With HSE06, we obtain for Ge (germanium) (space group P43212, #96) (-0.5% isotropic strain within the (001) plane) an electron effective mass of 0.11 electron masses. Experimentally, unstrained Ge (Fd-3m) has an electron mass of 0.08 m_e (smallest effective mass).

With TASK, we obtain for chalcopyrite silver indium ditelluride (+1% isotropic strain within the (100) plane) a calculated smallest direct gap of 1.054 eV. As measured, unstrained AgInTe2 (I-42d) has a smallest direct gap of 1.12 eV (300 K, absorption).

Calculations on Cu6Pd2AuPt3 (space group I4mm, #107) (+3% isotropic strain within the (100) plane) with PBEsol yield a volume of 13.6 Å³ per atom.

Calculations on Be3HgZn3S7 (space group R3m) with r2SCAN yield an electron effective mass of 0.39 electron masses.

Calculations on Sn2ZrSe6 (space group P-3m1, #164) with N12-SX yield a calculated band gap of 1.13 eV.

Calculations on CsSe3 (space group P-1, #2) (with the lattice vectors of CsS3) with EV93 yield a hole mass (harmonic mean over directions) of 1.197 m_e.

Calculations on Ti4InPbN2 (space group P-6m2) (on the lattice of Ti4InGeN2) with r2SCAN+rVV10 yield a density of states within about 0.2 eV of the Fermi level of 0.635 states/eV per atom.

With r2SCAN+D3(BJ), we obtain for HfWS4 (space group C2/m) a mean distance from the W site to its 6 nearest neighbours of 2.437 Å.

With r2SCAN, we obtain for Mn2PdNi6 (space group C2/m) a density of states within about 0.2 eV of the Fermi level of 0.788 states/eV per atom, a spin polarisation near the Fermi level of -65.50 % and a largest spin moment on one atom of 3.756 μB.

Calculations on Al7Co5 (space group Amm2, #38) with MACE-MPA-0 (machine-learned potential) yield a bulk modulus of 135 GPa.

Calculations on Cs4NaLiB2P4 (space group Cm) with v2-sregTM (remark: doubtful) yield an electron effective mass of 0.57 electron masses.

Calculations on a 2D sheet of PuI3 (plutonium(III) iodide) with PBEsol+SOC (remark: doubtful) yield a work function of 4.98 eV.

With r2SCAN+D3(BJ), we obtain for C4H12CuN2O6 (space group C2/c, #15) a volume of 8.0 Å³ per atom. In experiments on C4H12CuN2O6 (C2/c), the volume is 8.51 Å³/atom (diffraction).

Calculations on PtMo3B4 (space group Pmmm, #47) (uniaxial [100] strain of +1.5%) with PET-OMat-S (machine-learned potential) yield a volume of 10.5 Å³ per atom.

Calculations on BeCdSnO4 (space group I-4) with PBEsol yield an elastic Debye temperature of 352.1 K.

Calculations on CaFe2B2 (space group I4/mmm) (at 2 GPa) with LDA yield a calculated band gap of 0.00 eV.

Calculations on WTi3HfC5 (space group R3m, #160) with vdW-DF-C09 yield a density of states within about 0.2 eV of the Fermi level of 0.253 states/eV per atom.

Calculations on Co6MoTi (space group P-6m2, #187) (-2% isotropic strain within the (0001) plane) with r2SCAN yield a strain normal to the (0001) plane of 1.181 %.

With LDA, we obtain for Ru3LaB2 (space group P6/mmm, #191) a density of states within about 0.2 eV of the Fermi level of 0.684 states/eV per atom.

Calculations on Cd5HgSe4Te2 (space group P3m1) with PET-OMat-S+D3(BJ) (machine-learned potential) yield a formation energy of -0.40 eV per atom.

With r2SCAN, we obtain for Ti3Ni2AgAl15 (space group Cm) a volume of 15.5 Å³ per atom.

Calculations on PtSnS4 (space group P3m1, #156) (-3% (0001) biaxial strain, out-of-plane dimension fixed) with rev-vdW-DF2 yield a hole mass (harmonic mean over directions) of 1.032 m_e, an energy relative to the unstrained cell of 25.54 meV/atom and a mean in-plane stress, positive in tension of -6.627 GPa.

Calculations on CuO2 (copper dioxide) (space group R-3m, #166) with r2SCAN+rVV10 (remark: doubtful: it includes the strain energy of another functional's geometry) yield an energy relative to the Cmcm structure of -5.21 meV/atom.

Calculations on NiIrSi (space group P4/nmm, #129) with PET-OMat-S (machine-learned potential) yield a volume of 12.6 Å³ per atom.